r2SCAN run on PtRu2 (space group R32, rhombohedral), substitutional copper impurity at the ruthenium site (next to 6 Pt and 6 Ru), 1 in every 16 substituted finished: unit cell dimension a = 4.723 angstrom, cell length c = 13.12 angstrom, ⟨d⟩ from the doped site to its 12 NNs = 2.713 angstrom, change in average atomic volume = -0.303 %
PBEsol run on CdTe (cadmium telluride) (space group Imm2, orthorhombic), substitutional arsenic impurity at the tellurium site, doped at 1 in 16, biaxially strained by +1% in the (110) plane finished: unit cell dimension a = 4.493 angstrom, b-axis lattice constant = 4.637 angstrom, cell length c = 6.558 angstrom, ⟨d⟩ from the doped site to its 4 NNs = 2.590 angstrom, change in average atomic volume = -1.183 %
r2SCAN run on PdPtSi2 (space group Pmn21, orthorhombic), substitutional antimony impurity at the silicon site (site 2 of 2), 12.5% Sb doping finished: unit cell dimension a = 3.610 angstrom, b-axis lattice constant = 5.679 angstrom, cell length c = 6.123 angstrom, ⟨d⟩ from the doped site to its 8 NNs = 2.759 angstrom, change in average atomic volume = 4.950 %
PBEsol run on SiSn3 (space group P-4m2, tetragonal) finished: unit cell dimension a = 4.418 angstrom, cell length c = 6.300 angstrom, density = 5.190 g cm⁻³, mean nearest-neighbour distance = 2.676 angstrom, average distance between Sn and its 4 nearest neighbours = 2.741 angstrom
PBEsol run on Ce2O3Y (space group P-3m1, trigonal), substitutional gadolinium impurity at the yttrium site, 1 in every 4 substituted finished: unit cell dimension a = 3.427 angstrom, cell length c = 8.520 angstrom, ⟨d⟩ from the doped site to its 6 NNs = 2.389 angstrom, change in average atomic volume = 0.393 %
r²SCAN+D3(BJ) run on WMoS2Se2 (space group P-6m2), Fe substituting for Mo, 25% Fe finished: unit cell dimension a = 3.242 angstrom, cell length c = 12.59 angstrom, ⟨d⟩ from the doped site to its 6 NNs = 2.365 angstrom, change in average atomic volume = -0.268 %
r2SCAN run on Ge2LiN3 (space group Cmc21, orthorhombic) finished: unit cell dimension a = 9.541 angstrom, b-axis lattice constant = 5.514 angstrom, cell length c = 5.046 angstrom [lab value: a = 9.557, b = 5.52, c = 5.049 Å (293 K, powder XRD, on the paper's own axes)]
PBE run on HfC (hafnium carbide), (001)-oriented film, ~9 Å thick finished: unit cell dimension a = 3.286 angstrom, mean nearest-neighbour distance = 2.273 angstrom, vertical distance between the top and bottom atoms = 6.977 angstrom
PBE run on Li2PtOsO6 (space group R-3), Nb substituting for Os, 1 in 4 finished: unit cell dimension a = 5.150 angstrom, cell length c = 13.40 angstrom, ⟨d⟩ from the doped site to its 6 NNs = 1.973 angstrom, change in average atomic volume = 0.911 %
PBE run on O4RuZr (space group Cmmm, orthorhombic) finished: unit cell dimension a = 6.672 angstrom, b-axis lattice constant = 6.721 angstrom, cell length c = 3.212 angstrom
r2SCAN run on InN5Sc4 (space group Immm, orthorhombic), substitutional hafnium impurity at the scandium site (site 2 of 2), 12.5% Hf doping finished: unit cell dimension a = 3.215 angstrom, b-axis lattice constant = 4.535 angstrom, cell length c = 16.07 angstrom, ⟨d⟩ from the doped site to its 6 NNs = 2.220 angstrom, change in average atomic volume = -0.021 %
PBE run on PbSnTe2 (space group P-1, triclinic) finished: unit cell dimension a = 4.588 angstrom, b-axis lattice constant = 7.947 angstrom, cell length c = 7.956 angstrom